Calculated properties

Q: What does PBE give for Sn₂Pb₄S₄TeSe (Amm2, No. 38) (remark: doubtful: the cell and its end members may not have kept one structure)?
A: The enthalpy of mixing ΔH_mix from the I4mm end members Pb₂SnS₂Te and Pb₂SnS₂Se is 7.377 meV/atom.

Q: What does PBEsol give for ordered Zr₀.₅Ti₀.₅Si (010) (Pmc2₁, No. 26) (15.4 Å thick layer)?
A: The WF is 3.80 eV.

Q: What does r2SCAN+D4 give for a sheet of LiOH (P4/nmm) (2 layers)?
A: The CBM depth below vacuum is 0.62 eV.

Q: What does PBE give for ordered Cs₀.₂₅K₀.₇₅Cl (Pm3̄m, No. 221)?
A: The bulk modulus is 15 GPa.

Q: What does PBEsol give for infinite-layer CuCaO₂?
A: The lattice parameter a is 3.824 angstrom and the c is 3.154 angstrom.
In the lab, it shows a = 3.853, c = 3.177 Å (powder).

Task: estimate the r2SCAN result for ScBi2FeO6 (R3) (remark: not the ground state).
Answer: calculated widest gap in the density of states around E_F 1.958 eV and calculated HOMO-LUMO gap 1.958 eV

Q: What does MEAM (force field) give for PdFe (R3̄m, No. 166)?
A: The lowest optical-branch frequency at the BZ center (negative for an imaginary mode) is 90.82 1/cm.

Q: What does SevenNet-0+D3(BJ) (machine-learned potential) give for GaInSSe (R3m, No. 160)?
A: The volume is 25.3 A^3/atom.

Task: estimate the rSCAN result for beta-SbO₂ (100) (C2/c, No. 15) (8.7 Å thick layer) (remark: doubtful: it includes the strain energy of another functional's geometry).
Answer: surface energy σ 1.60 J/m2

Task: estimate the PBE result for ordered HgS₀.₅Se₀.₅ (101̄0) (P6₃mc, No. 186) (7.5 Å thick layer).
Answer: ionization potential 5.48 eV

Task: estimate the PBEsol result for AlAgCoTi (P4mm, No. 99) (with -3.6% equibiaxial strain applied parallel to (001)).
Answer: lattice parameter a 2.738 angstrom and c 7.330 angstrom

Q: What does HSE06 give for a substitutional Sn impurity at the Ga site (site 3 of 3) in ordered Ga₀.₅Al₀.₅As (P3m1, No. 156) (site fraction 1/9) (remark: doubtful: the moment doesn't fit the electron count, so bands are partly filled on this k-mesh)?
A: The calculated widest gap in the density of states around E_F is 1.221 eV, the calculated HOMO-LUMO gap is 0.000 eV, the total magnetic moment per cell is 0.500 Bohr magnetons and the maximum site-projected spin moment is 0.051 Bohr magnetons.